DFT results

- C52H46O4 [P-1]: rVV10 unit cell dimension a 8.750 angstrom, b-axis length 9.090 angstrom, length of lattice vector c 11.77 angstrom, mass density 1.316 g/cc, avg. NN distance r_NN 1.137 angstrom, minimum first-shell coordination distance d_min of H 0.996 angstrom [experiment: a = 8.924, b = 9.155, c = 11.963 Å (single crystal, 100 K, single-crystal X-ray diffraction, on the paper's own axes)]
- F2 O2 Pd1 [P-1], +1.6% isotropic strain within the (100) plane: r²SCAN+D3(BJ) maximum first-shell bond length around oxygen 1.291 angstrom, ε_⊥ (normal to the (100) plane) -1.964 %
- Lu4ZrSn3O14 [R-3m]: HSE06 mass density 8.226 g/cc, avg. NN distance r_NN 2.098 angstrom, unit cell dimension a 7.302 angstrom, length of lattice vector c 17.98 angstrom, mean bond length between the Zr site and its 6 nearest neighbours 2.074 angstrom
- Br3 Np1 [P63/m], +2.4% (0001) biaxial strain, out-of-plane dimension fixed: r²SCAN-L magnetic moment per atom 1.00 μ_B/atom
- NbSnS2Se2 [P-3m1]: rVV10 mean atomic volume 23.1 Å3/atom
- Heusler FeCo2Ge, -3% isotropic strain within the (110) plane: PBEsol magnetic moment per atom 1.33 μ_B/atom [experiment: unstrained FeCo2Ge (L2_1, Fm-3m): saturation moment per atom 1.43 μB]
- anti-ThCr2Si2-type La2BiO2: vdW-DF3-opt1 mean atomic volume 23.0 Å3/atom
- Cu2STe [R3m], at 3 GPa: PBEsol mean atomic volume 19.3 Å3/atom